First-principles data

Al6 Fe1 Ga2 (P6̄2m, No. 189)
functional: DFT-r2SCAN
energy of formation: -0.05 eV per atom

Ca1 N2 Si1 (Cmce, No. 64)
functional: DFT-r2SCAN
energy of formation: -1.38 eV per atom

Cl4 Cu2 F1 K1 (P1̄, No. 2)
functional: DFT-r2SCAN
density: 3.16 g/cm³
energy above competing phases: 28 meV/atom
cohesive energy: 3.16 eV/atom

Ba1 O5 Ru2 (R3m, No. 160)
functional: DFT-r2SCAN
volume: 12.7 Å³ per atom

Ge1 Te1 (Cmcm, No. 63)
functional: r²SCAN+rVV10
volume: 30.8 Å³ per atom
measured: Ge1 Te1 (Fm-3m): volume 27.27 Å³/atom (diffraction)

Hf3Pd4Ge (Im-3m)
functional: r²SCAN-L
density: 12.05 g/cm³

Li2 N5 Nb1 Ti2 (C2/m, No. 12), NSP calculation
functional: DFT-r2SCAN
energy of formation: -1.42 eV per atom

Fe1 Mn2 Nb3 Si3 (Amm2, No. 38), double counting: fixed, bands: r2scan, kelvin: 600
functional: r²SCAN+DMFT at 600 K with a fixed double counting
magnetic ions' share of the states at the poorer edge of the gap by DMFT, taken as 0 if there is no gap or a wide band sets it: 0.00 %

O1 S1 Zn2 (R3m, No. 160)
functional: r²SCAN+rVV10
volume: 15.3 Å³ per atom

Co4 Ge4 Ta1 (P2₁, No. 4)
functional: DFT-r2SCAN
density: 9.41 g/cm³
energy above competing phases: 83 meV/atom
cohesive energy: 4.85 eV/atom
states at Fermi level: 0.11 per eV per atom

Al1 Cd1 F7 Sr1 (C2/c, No. 15)
functional: DFT-r2SCAN
net moment: 0.00 μB per atom

Ba1 Ni2 O6 Ti1 (Cm, No. 8)
functional: r²SCAN+U
net moment: 0.03 μB per atom

LaSnTaO6 (P312)
functional: r²SCAN+rVV10
volume: 14.1 Å³ per atom

Ca1 Po4 Sr1 Th1 (P2/m, No. 10)
functional: the RPA on the volume (on r²SCAN's orbitals)
volume by the RPA: 40.41 Å³ per atom

Au1 Cs8 Ga3 In8 (R3̄c, No. 167)
functional: DD-r²SCANH with spin-orbit coupling
excess of the least direct gap over the band gap by DD-r2SCANH: 0.06 eV

In1 N6 Ta3 (C2/m, No. 12)
functional: DFT-r2SCAN
density: 9.37 g/cm³
energy above competing phases: 72 meV/atom
cohesive energy: 6.47 eV/atom